First-principles data

According to LDA, rutile WO2 (P4_2/mnm) has a volume of 10.8 Å³ per atom. In the lab, WO2 (P21/c) shows a volume of 11.09 Å³/atom (diffraction).
According to PBE, SnGeBi2Sb2S8 (P2) has a volume of 25.9 Å³ per atom.
At the SevenNet-0 (machine-learned potential) level, Ag3PS4 (Pmn2_1) (+3.6% biaxial strain in the (001) plane) shows a volume of 22.5 Å³ per atom. Experimentally, unstrained Ag3PS4 (Pmn21) has a volume of 21.32 Å³/atom (diffraction).
At the PBE+D3 level, Cd4SnSiO8 (F-43m) shows a volume of 13.3 Å³ per atom.
At the PET-MAD-S 1.6 (machine-learned potential) level, ferroselite (FeSe2) shows a volume of 16.5 Å³ per atom. When it is measured, the volume is 16.48 Å³/atom (50 K, diffraction).
At the PET-OMAD-S (machine-learned potential) level, Ni2In3 (P-3m1) (at 16 GPa) shows a volume of 15.5 Å³ per atom. As measured, Ni2In3 (P-3m1) at ambient pressure has a volume of 17.65 Å³/atom (diffraction).
At the PBEsol level, TiNiSi2 (P4/mmm) (+2% uniaxial strain along [001]) shows a volume of 12.5 Å³ per atom.
At the TPSS level, B1 ZrN (at 8 GPa) shows a volume of 11.8 Å³ per atom. When ZrN (Fm-3m) at ambient pressure is measured, the volume is 11.99 Å³/atom (diffraction).
At the MACE-MPA-0 (machine-learned potential) level, Ni2GaBi (Pmn21) shows a volume of 16.2 Å³ per atom.
At the r2SCAN level, ScPb2SbO6 (P4/mmm) (P4/mmm order with 67% unlike pairs) shows a volume of 13.4 Å³ per atom.
According to WC, B2 PtAl (Pm-3m) has a volume of 14.4 Å³ per atom.
According to PBEsol, ScInN2 (P4/mmm) (+1% uniaxial strain along [001]) has a volume of 11.9 Å³ per atom.